Calculated properties

With DFT-PBEsol, we obtain for a (11-20)-oriented surface of V2GaC [R3m] (film 8.7 angstroms in thickness) a density of states N(E) averaged over approximately E_F ± 0.2 eV of 0.762 states/eV per atom.
Calculations on Sn3Pt2S10 [C2/m] with HISS yield a theoretical direct gap E_g,dir of 2.541 eV.
Calculations on a (11-20)-oriented surface of CoCu2Al3 [P3m1] (film 6.8 angstroms in thickness) with DFT (r2SCAN) yield a work function φ of 4.3 eV.
Calculations on the (11-20) surface of Ga2Al2P3As [P3m1] (3.9 Å film) with DFT (r2SCAN) yield a γ_surf of 0.7 J m⁻².
Calculations on a (101)-oriented surface of Sc5Ru4Au [P4/mmm] (film 9.4 angstroms in thickness) with DFT (LDA) yield a density of states N(E) averaged over approximately E_F ± 0.2 eV of 0.797 states/eV per atom.
In the lab, Zn3V2O8 (Cmce) shows a band gap of 2.96 eV (powder, UV-vis absorption edge with integrating sphere). Calculations on α-zinc orthovanadate with mBJ yield a theoretical largest spacing between adjacent energy levels near the Fermi level of 3.345 eV and a theoretical highest occupied to lowest unoccupied eigenvalue gap of 3.345 eV.
With PET-OMat-S (machine-learned potential), we obtain for Y4SnSbS2 [P2/m] a shear modulus (VRH average) of 35.68 GPa, a Young's modulus E in the Hill approximation of 90.84 GPa, a maximum phonon frequency at Γ (simulation cell) of 234.8 cm-1, a Voigt-Reuss-Hill Poisson ratio ν_VRH of 0.273, a longitudinal sound velocity v_l (polycrystalline) of 4.609 km/s and a transverse wave speed c_T in a polycrystalline solid of 2.575 km/s.
Calculations on a (11-20)-oriented surface of In4P3As [P3m1] (film 6.3 angstroms in thickness) with HISS yield a CBM depth below vacuum of 4.0 eV.
With DFT (r2SCAN), we obtain for a neutral O interstitial in Heusler ZrAu2In [Fm-3m] (32-atom cell) a density of states N(E) averaged over approximately E_F ± 0.4 eV of 0.358 states/eV per atom.
With PBEsol+SOC, we obtain for Ni_Al (6-fold site) in Al2SiO5 [Pnnm] (1/8 substitution) a total spin magnetic moment of the cell of 0.999 μB, a maximum local spin moment of 0.767 μB and a magnitude of the largest atomic orbital magnetic moment of 0.107 μB.
Calculations on a neutral Sn-on-S antisite (next to 3 Pb and 2 Sn) in Pb3SnS4 [Amm2] (24-atom cell) with r2SCAN+rVV10 yield an average outward breathing displacement of the defect's nearest neighbours of 0.070 Å and a maximum atomic displacement in the host lattice of 0.231 Å.
Calculations on a neutral Li interstitial in CsICl6 [R-3m] (32-atom cell) with DD-RSH-CAM (remark: doubtful: the cell's symmetry or starting geometry may have kept it from a lower structure) yield a theoretical largest spacing between adjacent energy levels near the Fermi level of 1.529 eV, a total spin magnetic moment of the cell of 1 μB and a maximum local spin moment of 0.418 μB.
Calculations on In substituting for Ge in Cu2GeS3 [Imm2] (1 in 5) with DFT-PBEsol yield a substitutional energy of -0.5 eV.
Calculations on W substituting for Zn in ZnMoO4 [P2/c] (1 in 4) with PBE0-1/3 yield a theoretical highest occupied to lowest unoccupied eigenvalue gap of 2.160 eV.
With DFT (r2SCAN), we obtain for Pt2PdSe6 [P-31m] a theoretical VBM–CBM gap of 0.0 eV.
Calculations on YCuOSe [P4/nmm] with DFT (r2SCAN) yield a directionally averaged hole effective mass (harmonic mean) of 0.662 m0.